formula  symmetry  system  theory  remark  ω_max(Γ) [1/cm]  lab value
ilmenite-type NaNbO3  R-3  -  r2SCAN meta-GGA  without LO-TO splitting  795  -
Be2Mg2STe3  P-4m2  -  HSE06 hybrid DFT  without LO-TO splitting  491  -
Cs2CaZn2Se3S  Cm  same cell size and shape as Cs2SrZn2Se3S  HSE06 hybrid DFT  without LO-TO splitting  242  -
Ag2Cu2TiTe4  I-42m  biaxially strained by +1.5% in the (001) plane  r2SCAN meta-GGA  without LO-TO splitting  271  -
Cu2In  C2/c  (010)-plane biaxial strain: +2.4%, cell clamped out of plane  r2SCAN meta-GGA  without LO-TO splitting  185  -
AgCuCdSnTe4  I-4  -  MACE-MPA-0 (machine-learned potential)  without LO-TO splitting  165  -
HgCdSe2  Cm  -  DFT (PBEsol)  without LO-TO splitting  185  -
hexagonal La2O3  -  +3.6% shear deformation between [0001] and [11-20]  DFT (PBEsol)  without LO-TO splitting  441  unstrained La2O3 (P-3m1): highest zone-centre phonon = 408 cm⁻¹ (single crystal, Raman spectroscopy)
GaAl6As5P2  R3m  -  PET-MAD-S 1.6 (machine-learned potential)  without LO-TO splitting  440  -
RuPtGaAl  F-43m  -  HISS  without LO-TO splitting  302  -
KCuCl2  R-3m  -1% biaxial strain in the (0001) plane  DFT (PBEsol)  without LO-TO splitting  423  -
CaMgZn  I4mm  -  DFT (PBEsol)  without LO-TO splitting  221  -
BaPt4Cd  F-43m  (001)-plane biaxial strain: +2%, cell clamped out of plane  r2SCAN meta-GGA  without LO-TO splitting  175  -
D022 TaAl3  -  biaxially strained by -1% in the (100) plane  HSE06 hybrid DFT  without LO-TO splitting  370  -
ScInN2  R-3m  at a pressure of 10 GPa  r2SCAN meta-GGA  without LO-TO splitting  634  -
LaFeF6  Fm-3m  +1.6% biaxial strain in the (110) plane, other dimensions held  DFT (PBEsol)  without LO-TO splitting  563  -